compound	symmetry	case	functional	remark	result	experimental value
Ge₃Si₆C	Cm	-	DFT-PBEsol	-	shortest nearest-neighbor distance 2.013 Å	-
Co₂PtNi₂(112̄0)	R3m	6.4 Å thick	DFT-PBEsol	-	work function φ 4.79 eV	-
ordered Hf₀.₅Ti₀.₅SSe	P2/m	-	PBE+D3(BJ)	without LO-TO splitting	highest phonon wavenumber at q = 0 (without LO–TO splitting) 327 cm-1	-
AlB₃N₄	-	sheet	MS2	-	electron affinity χ 1.33 eV	-
SbAsP2	P1	sheet, 2 layers	PBE+D3(BJ)	doubtful: the gap is so narrow that the bands may be crossed or inverted	calculated smallest valence-to-conduction band gap at the same k-point 0.251 eV	-
NaCr₂S₄(1 1 0)	P2/m	11.9 Å thick	DFT-PBE	-	calculated energy band gap 0.00 eV	-
2H-GaAs(112̄0)	-	10.2 Å thick	PBE0@PBE	-	calculated energy band gap 2.54 eV	bulk GaAs (F-43m): band gap 1.4 eV (300 K)
Pt4SSe7	-	Sb substituting for Pt (site 1 of 3) in a sheet, 1 in 8	DFT-PBEsol	doubtful	work function φ 4.59 eV	-
Au3In	Pmmn	-	DFT-PBEsol	-	average volume per atom 17.8 Å³/atom	volume 17.98 Å³/atom (diffraction)
polar orthorhombic ZrO₂(1 0 0)	-	7.9 Å thick	DFT (LDA)	-	VBM depth below vacuum 7.61 eV	-
B-type Sc2O3	C2/m	(100) surface, 4.3 Å film	DFT-PBEsol	-	electron affinity χ 2.17 eV	-
Sr2FeH6	Fm-3m	(111) surface, 17.2 Å film	DFT-PBE	doubtful	calculated energy band gap 1.15 eV	-
L12 PdNi₃(1 1 1)	-	8.4 Å thick	AM05	-	net spin moment 0.60 μ_B/atom	-
VNbO4	Imm2	(100) surface, 8.0 Å film	r²SCAN+rVV10	-	net spin moment 0.33 μ_B/atom	-
SrPd₂AsP	I4mm	neutral phosphorus vacancy, 25-atom supercell	DFT-PBEsol	-	density of states within about 0.4 eV of the Fermi energy 0.434 states/eV per atom	-
ordered Ta₀.₅Nb₀.₅Sb(0 1 0)	Imm2	5.6 Å thick	DFT-PBE	-	work function φ 4.17 eV	-
LiInAsCl	R3m	-	DFT-PBEsol	-	lattice parameter along the a axis 4.222 Å; c-axis length 20.10 Å	-
Sn4Ge8Se3STe8	P3m1	-	RPBE	-	calculated energy band gap 0.56 eV	-
TaWMo₂P₄	Amm2	sulfur replacing phosphorus (next to 3 Mo, 1 Ta and 2 W), 12.5% S-doped	DFT-PBEsol	-	density of states within about 0.4 eV of the Fermi energy 0.459 states/eV per atom	-
FeNiB₂	-	(010) film, thickness t ≈ 7 Å (ordered-cell indices), Mn substitution at the outermost Fe sites	DFT-PBEsol	-	density of states within about 0.2 eV of the Fermi energy 0.533 states/eV per atom; spin polarisation of the electronic states near the Fermi level -9.09 %; maximum atom-resolved spin moment 2.685 Bohr magnetons	-
Ta5Si3	Fmmm	Sb substituting for Si (10-fold site), 1 in 12	r²SCAN+SOC	doubtful: it includes the strain energy of another functional's geometry	substitution energy 1.82 eV	-
Zr₃CN₂	P3̄m1	-	DFT-PBEsol	-	average volume per atom 12.1 Å³/atom	-
InLiO(1 1 0)	P4/mmm	6.2 Å thick	WC	doubtful: it includes the strain energy of another functional's geometry	surface energy σ 0.49 J/m^2	-
YAlO3	R-3c	(11-20) surface, 10.6 Å film	DFT-PBEsol	-	electron affinity χ 2.54 eV	-
GeSi₅	I4̄m2	neutral silicon vacancy (site 1 of 3), 30-atom cell, Ge-rich growth conditions	PET-OMat-S (machine-learned potential)	-	E_f 3.21 eV	-
Ca₂PbO₄(0 1 0)	Pbam	14.6 Å thick	DFT-PBEsol	-	electron affinity χ 3.51 eV	-
CsSrBr₂Cl	Pm	-	DFT-PBEsol	-	calculated energy band gap 4.38 eV	-
Ge2PBr	-	sheet	DFT-HSE06	-	electron affinity χ 4.12 eV	-
Mo₃ReS₆Se₂	Cm	neutral molybdenum vacancy (site 2 of 3), 24-atom supercell	r²SCAN+D3(BJ)	-	average outward breathing displacement of the defect's nearest neighbours -0.021 Å; maximum host-atom displacement 0.502 Å	-
WMoTe4	Pmma	neutral W vacancy, 24-atom cell, from the pure elements	DFT (LDA)	doubtful: it includes the strain energy of another functional's geometry	E_f 2.81 eV	-
HfZrO4	P21/m	(010) surface, 3.6 Å film	SevenNet-l3i5+D3(BJ) (machine-learned potential)	-	surface energy σ 1.16 J/m^2	-
Ni7Si4	P-6m2	Cu substituting for Ni (next to 3 Si), 1 in 21	DFT-PBEsol	-	lattice parameter along the a axis 3.829 Å; c-axis length 9.687 Å; average nearest-neighbor distance at the 3-coordinate dopant site 2.253 Å; ΔV/V (per-atom volumes) 0.288 %	-